Calculations on a (100) slab of HfS4Sr2 (Pbam) (18.2 Å slab) with rev-vdW-DF2 yield a calculated Eg of 1.5 eV.
Calculations on a two-dimensional crystal of AlCrSe3 (Cmc2_1) (layer count 2) with r2SCAN+rVV10 (remark: doubtful) yield a calculated Eg of 0.9 eV.
Calculations on AuAl (I4/mcm) with MVS yield a calculated Eg of 0.0 eV. When AuAl (monoclinic B31, P21/m) is measured, the band gap is 0 eV (metallic, no gap).
Calculations on SrPdSb (I41md) with r2SCAN+SOC yield a calculated Eg of 0.0 eV.
With r2SCAN+rVV10, we obtain for a (100) slab of CrTa4 (I4/m) (10.8 Å slab) a calculated Eg of 0.0 eV.
With HSE06, we obtain for a (001) slab of LuO4Ta (C2/m) (13.4 Å slab) a calculated Eg of 5.1 eV.
With HSE06+D3(BJ), we obtain for ZrTi2SnSe8 (P2/m) a calculated Eg of 0.2 eV.
Calculations on the (10-10) surface of Sc3RhIn3Sn2 (P-62m) (19.0 Å film) with HSE06 yield a calculated Eg of 0.0 eV.
Calculations on a (010) slab of ordered In0.25Al0.75P0.5As0.5 (Cm) (10.0 Å slab) with LDA yield a calculated Eg of 1.0 eV.
Calculations on CoSiZr (Pnma) with LDA yield a calculated Eg of 0.0 eV.
Calculations on the (001) surface of ZnO2 (Pa-3) (9.8 Å film) with HSE12 yield a calculated Eg of 4.5 eV. When ZnO2 (Pa-3) is measured, the band gap is 4.5 eV (nanostructure, optical measurement).
With HISS, we obtain for CaGaBSnO6 (R3) a calculated Eg of 5.9 eV.
With PBEsol, we obtain for a (10-10) slab of Mn2O6Zn (P-31m) (12.4 Å slab) a calculated Eg of 0.0 eV.
With TASK, we obtain for a (101) slab of CuPd3Pt2 (P4/mmm) (10.7 Å slab) a calculated Eg of 0.0 eV.
Calculations on a two-dimensional crystal of CrSe8V3 (R-3m) (layer count 2) with rVV10 yield a calculated Eg of 0.0 eV.
Calculations on a two-dimensional crystal of F12MnTa2 (P-1) (1 monolayer) with LDA yield a calculated Eg of 2.5 eV.